| crystal | symmetry | case | method | remark | result | measured |
|---|---|---|---|---|---|---|
| rock-salt SeY | - | P substituting for Se, substituted fraction x = 1/16 | DFT (PBE) | - | average DOS within approximately ±0.4 eV of the Fermi level 0.507 states/eV per atom | - |
| Bi2Sb2Se3Te3 | No. 6 | - | DFT-LDA | doubtful: it includes the strain energy of another functional's geometry | E_f -0.22 eV per atom | - |
| SbBiSeTe2 | R3m | sheet, 1 layer | HSE06@PBE | - | computed smallest valence-to-conduction band gap at the same k-point 1.440 eV | - |
| CrNbO4 | No. 109 | (110) surface plane, 4.7-Å-thick slab | DFT (PBE) | - | valence band maximum below the vacuum level 5.80 eV | - |
| AlGaN2 | No. 8 | (010) surface plane, 6.3-Å-thick slab | PBE0@PBE | - | valence band maximum below the vacuum level 7.15 eV | - |
| Au4Al5Zn3 | P-42m | neutral Au-on-Zn antisite (next to 2 Al, 4 Au and 4 Zn), 24-atom cell | r2SCAN meta-GGA | - | average DOS within approximately ±0.4 eV of the Fermi level 0.321 states/eV per atom | - |
| S3W | No. 130 | atomically thin sheet, N = 2 layers | PBE+rVV10L | - | E_vac − E_CBM 4.76 eV | - |
| Nb2O15Ta4 | No. 8 | - | r2SCAN meta-GGA | - | E_f -3.00 eV per atom | - |
| Mo4S5Te3 | No. 156 | vanadium substituting for Mo (site 4 of 4), substituted fraction x = 1/16 | r2SCAN+D3(BJ) | doubtful: the moment doesn't fit the electron count, so bands are partly filled on this k-mesh | total spin moment per cell 0.732 Bohr magnetons; maximum local spin moment 0.824 Bohr magnetons | - |
| Ge3NbSi3Ta2 | No. 5 | (001) surface plane, 13.4-Å-thick slab | DFT-LDA | - | average DOS within approximately ±0.2 eV of the Fermi level 0.657 states/eV per atom | - |
| Mg2Sc | No. 194 | Li substituting for Mg, substituted fraction x = 1/16 | PET-MAD-S 1.6 (machine-learned potential) | - | substitution energy 0.11 eV | - |
| W2S3Se | Cm | sheet, 2 layers | HSE06@PBE | doubtful | valence band maximum below the vacuum level 5.73 eV | - |
| BaCuO3Sr | No. 44 | (010) surface plane, 6.0-Å-thick slab | DFT (PBEsol) | - | surface energy 0.97 J m-2 | - |
| CrGeTe3 | No. 148 | - | r2SCAN meta-GGA | - | maximum local spin moment 3.266 Bohr magnetons | ordered moment 3 μB (layered van der Waals crystal, ferromagnetic, single crystal, for Cr, 10 K, magnetization) |
| GeSiTi2 | No. 12 | neutral missing Ge atom, +2.4% biaxial strain in the (001) plane of the ordered structure, 36-atom supercell | DFT (PBE) | - | average DOS within approximately ±0.4 eV of the Fermi level 0.696 states/eV per atom | - |
| Li2ZrTeO6 | R3 | Nb substituting for Te, 1 in 4 | DFT (PBE) | - | computed maximum gap around the Fermi energy 2.756 eV; computed energy gap between occupied and unoccupied states 0.000 eV | undoped Li2ZrTeO6 (R3): band gap 4.06 eV |
| PtSe4Sn | No. 12 | atomically thin sheet, N = 2 layers | PBE+D3(BJ) | - | average nearest-neighbor distance 2.560 angstrom; separation of the outermost nuclei along the surface normal 8.539 angstrom; mean spacing of neighbouring layers 5.501 angstrom | - |
| stishovite (SiO2) | P42/mnm | - | r2SCAN+D3(BJ)-ATM | - | E_f -2.93 eV per atom | formation enthalpy -874.4 kJ/mol (stishovite, 298 K) |
| NbMoS2Se2 | P3m1 | neutral O interstitial, under -0.8% of biaxial strain in the (0001) plane, 24-atom cell, from the pure elements | PBE+D3(BJ) | - | formation enthalpy -0.80 eV | - |
| Mn2Sb | P4/nmm | - | r2SCAN meta-GGA | not the ground state | average DOS within approximately ±0.2 eV of the Fermi level 0.719 states/eV per atom; degree of spin polarisation around EF -15.67 %; maximum local spin moment 3.591 Bohr magnetons | ordered moment 2.13 μB (single crystal, for Mn, single-crystal neutron diffraction extrapolated to 0 K) |
| BaIn4 | I4/mmm | (100) surface, 9.9 Å film | PET-MAD-S 1.6 (machine-learned potential) | - | surface energy 0.58 J m-2 | - |
| Bi3SbTe6 | No. 8 | atomically thin sheet, 1L | PBE+D3(BJ) | - | E_vac − E_CBM 4.30 eV | - |
| IrO4Rh | No. 65 | (010) surface plane, 6.4-Å-thick slab | DFT (PBEsol) | - | average nearest-neighbor distance 1.947 angstrom; height difference between the highest and lowest nuclei in the film 5.737 angstrom; shortest interatomic distance 1.940 angstrom | - |
| GeMg5 | No. 155 | Cd substituting for Mg (next to 3 Ge and 9 Mg), substituted fraction x = 1/20 | RPBE | doubtful | average DOS within approximately ±0.4 eV of the Fermi level 0.441 states/eV per atom | - |
| HfSe6SnZr | No. 149 | - | r2SCAN+rVV10+SOC | doubtful: it includes the strain energy of another functional's geometry | E_f -1.12 eV per atom | - |
| Al2O3 | No. 60 | (100) surface plane, 7.1-Å-thick slab | DFT-LDA | - | valence band maximum below the vacuum level 6.39 eV | - |
| monoclinic KO3Cl | P21/m | - | PBEsol+D3 | - | computed maximum gap around the Fermi energy 5.336 eV; computed energy gap between occupied and unoccupied states 5.336 eV | band gap 8.0 eV (reflection and photoemission yield spectra) |
| Al2LiNaS4 | No. 156 | (11-20) surface plane, 9.6-Å-thick slab | DFT (PBE) | - | surface energy 0.04 J m-2 | - |
| alpha-GeSe | Pnma | sheet, 1 layer | DFT-LDA | - | valence band maximum below the vacuum level 4.37 eV | GeSe (orthorhombic layered, Pnma): ionisation energy 5.48 eV (XPS) |
| ILa | No. 194 | (11-20) surface plane, 4.0-Å-thick slab | DFT (PBEsol) | doubtful: the cell's symmetry or starting geometry may have kept it from a lower structure | work function φ 2.61 eV | - |
| Janus PtSSe | P3m1 | - | PBE+D3(BJ) | - | cell volume per atom 18.4 Å^3/atom | - |
| BrCl3K4 | No. 166 | Sr substituting for K (next to 6 Cl), biaxially strained by +1% in the (0001) plane ({111} in cubic notation), substituted fraction 1/16 | DFT (PBEsol) | - | lattice constant a 4.511 angstrom; lattice parameter c 43.96 angstrom; avg. dopant–NN distance (6 neighbors) 2.923 angstrom; relative variation of the volume per atom 1.387 % | - |